First-principles data

## pre-perovskite PbTiO3, +0.75% biaxial strain parallel to (001)
PET-MAD-S 1.6 (machine-learned potential) results
average volume per atom: 14.8 Å3/atom
expt.: unstrained PbTiO3 (I4/m): volume = 14.65 Å³/atom (293 K, diffraction)

## RuCoSi4 in R-3m, No. 166, 8 GPa
PBEsol results
average volume per atom: 13.1 Å3/atom

## WP2 in C2/m, No. 12, [010] axis strained uniaxially by -0.8%
PBEsol results
average volume per atom: 14.4 Å3/atom
expt.: unstrained WP2 (C2/m): volume = 14.60 Å³/atom (diffraction)

## EuNi2As2 in I4/mmm, No. 139, -1.6% biaxial strain parallel to (001)
SevenNet-l3i5 (machine-learned potential) results
average volume per atom: 16.9 Å3/atom

## β-tridymite SiO2 in P6_3/mmc, No. 194, -1% biaxial strain parallel to (0001)
Vashishta (force field) results
average volume per atom: 16.9 Å3/atom
expt.: unstrained SiO2 (P63/mmc): volume = 15.23 Å³/atom (diffraction)

## bcc Pb
r2SCAN results
average volume per atom: 30.7 Å3/atom
expt.: Pb (Fm-3m): volume = 30.33 Å³/atom (diffraction)

## Ba2Ru2N3F3 in Fmm2, No. 42
PBE results
average volume per atom: 19.6 Å3/atom

## ZnTe
r2SCAN results
average volume per atom: 28.2 Å3/atom
expt.: volume = 28.22 Å³/atom (diffraction)

## TiNbAlC in P-6m2, No. 187, [0001] axis strained uniaxially by +2%
PET-MAD-S 1.6 (machine-learned potential) results
average volume per atom: 14.3 Å3/atom

## PbSn4SeTe4 in I4mm, No. 107
PBE results
average volume per atom: 32.7 Å3/atom

## VNbO4 in Cmmm, +0.5% biaxial strain in the (100) plane
PET-OMat-S (machine-learned potential) results
average volume per atom: 11.7 Å3/atom

## ordered Ta3Ge0.5Si0.5 in Pm-3, No. 200, -2% biaxial strain parallel to (001)
r2SCAN results
average volume per atom: 16.4 Å3/atom

## Ti12In2SnSi in P-6m2
r2SCAN results
average volume per atom: 17.3 Å3/atom

## B-Ta2O5
r2SCAN results
average volume per atom: 12.0 Å3/atom
expt.: Ta2O5 (Pmmm): volume = 12.73 Å³/atom (diffraction)

## AuFeTe2 in Cm
PBEsol results
average volume per atom: 26.9 Å3/atom

## TaNbO5 in Pm, No. 6, -1.2% biaxial strain parallel to (010)
SevenNet-0+D3(BJ) (machine-learned potential) results
average volume per atom: 13.8 Å3/atom

## LuNbO4 in P-4m2, No. 115
PBE results
average volume per atom: 11.2 Å3/atom

## InGaSTe in Fmmm, at 4 GPa
r2SCAN results
remark: doubtful: the k-mesh, or the interpolation on it, may be too coarse
average volume per atom: 24.3 Å3/atom

## MnPdNi6 in P4/mmm, No. 123
PBEsol results
average volume per atom: 11.2 Å3/atom

## ordered MgS0.5Te0.5 in P3m1, No. 156, -1% biaxial strain parallel to (11-20)
PBE results
average volume per atom: 28.7 Å3/atom

## Mg4Pt4NiSn6 in R3m, No. 160
PBE results
average volume per atom: 21.2 Å3/atom

## K5AuPSb in P6_3mc, No. 186
PET-MAD-S 1.6+D3(BJ) (machine-learned potential) results
average volume per atom: 34.9 Å3/atom

## ordered GaSe0.5S0.5 in P-6m2, No. 187, 2 GPa
r2SCAN+rVV10 results
average volume per atom: 21.9 Å3/atom

## Zn2ScAl3O8 in Cm, No. 8
PBEsol results
average volume per atom: 10.5 Å3/atom

## LaAlO3 in Imma, No. 74, 3 GPa
PBEsol results
average volume per atom: 10.6 Å3/atom
expt.: LaAlO3 (Pm-3m) at ambient pressure: volume = 11.08 Å³/atom (diffraction)

## NiAuIn in P6_3/mmc, No. 194
PBE results
average volume per atom: 17.3 Å3/atom

## MoReSe4 in P-6m2
PBE+D3(BJ) results
average volume per atom: 19.4 Å3/atom

## ε-ZrH2
PBEsol results
average volume per atom: 8.9 Å3/atom
expt.: volume = 9.13 Å³/atom (diffraction)

## beta-FeB in Pnma, No. 62, +1.2% biaxial strain parallel to (100)
PBE results
average volume per atom: 8.0 Å3/atom
expt.: unstrained FeB (Pnma): volume = 8.23 Å³/atom (300 K, diffraction)

## Ti2Si3C5 in R3m, No. 160, +2.4% biaxial strain parallel to (0001)
PBEsol results
average volume per atom: 11.7 Å3/atom

## YAl3B2N6 in P3m1, No. 156
PBE results
average volume per atom: 10.2 Å3/atom

## Cu2CoSnS4 in Fmm2, No. 42, -1% biaxial strain parallel to (001)
PET-OMat-S+D3(BJ) (machine-learned potential) results
average volume per atom: 18.9 Å3/atom
expt.: unstrained Cu2CoSnS4 (I-42m): volume = 19.63 Å³/atom (diffraction)